Computed values

formula  symmetry  system  theory  average volume per atom [Å³/atom]  expt.
monoclinic Cu2HgGeS2Te2  C2  -  HISS  23.9  -
monoclinic Bi3SbS4Te2  Cm  -  HSE06+D3(BJ)  26.6  -
monoclinic HgCd2SSe2  Cm  -  r²SCAN  27.9  -
tetragonal Pt3Ni2Au  P4/mmm  at 7.5 GPa  GGA-PBEsol  13.5  -
tetragonal Mg4GaSn  P4/mmm  -  MS-B86bl  24.8  -
CsInBiH  P3m1  -  LDA  30.6  -
rhombohedral Al6WO12  R-3  at 6 GPa  MACE-MPA-0 (machine-learned potential)  9.1  -
orthorhombic W4Mo  Fmmm  +0.8% uniaxial strain along [010]  PET-OMAD-S (machine-learned potential)  15.7  -
hexagonal Nb4Se3S  P-6m2  at 10 GPa  HSE12s+SOC  16.1  -
tetragonal B2NP  P-4m2  at 8 GPa  TPSSh  8.4  -
InGeTe2  R-3m  -  GGA-PBEsol  27.4  -
monoclinic Mg2Hf2AsP3  Pm  -  HSE  19.1  -
hexagonal Ba3Ca3Sr2Ta4O18  P-6  -  GGA-PBEsol  15.4  -
tetragonal RbZn4P2As  P4/mmm  -  r2SCAN+SOC  21.3  -
trigonal In5AlAs6  P3m1  -0.75% uniaxial strain along [1-100]  GGA-PBEsol  27.2  -
YTa3Al8  R3m  -  r2SCAN+SOC  16.6  -
LiCdInSe3  P1  -  GGA-PBEsol  26.5  -
trigonal Mg2SeTe  P3m1  -1.5% biaxial strain in the (0001) plane  LDA  28.2  -
hexagonal NiSn  P6_3/mmc  -  LDA  16.4  volume = 18.18 Å³/atom (diffraction)
cubic ScMnCo4  F-43m  -  r2SCAN+rVV10  12.8  -
Mo3As2P  R32  -  LDA  15.0  -
triclinic Mg3Zn3S2Se2Te2  P1  -  GGA-PBEsol  24.9  -
tetragonal Ga3AlP4  P-4m2  +1.5% biaxial strain in the (001) plane  GFN1-xTB (tight binding)  22.6  -
triclinic scandium dioxide  P-1  +1% uniaxial strain along [001]  r²SCAN  11.0  -
orthorhombic BaSrCa2S4  Cmmm  -  vdW-DF2  28.4  -
In2Ga2AsSb3  Pmm2  -  GGA-PBEsol  29.9  -
tetragonal GaAl4N2P3  I-4m2  -  SG4  15.5  -
monoclinic KRuO3  P2_1/m  -  optPBE-vdW  14.6  -
monoclinic Au4AgIn  C2/m  -  r2SCAN+SOC  17.9  -
cubic Ba2AuP  Fm-3m  -  r²SCAN  30.6  -
rhombohedral LiRhTe2  R-3m  -  PBEsol0  22.2  -
CdHgSeTe  Pm  +0.8% uniaxial strain along [001]  MACE-MPA-0 (machine-learned potential)  33.8  -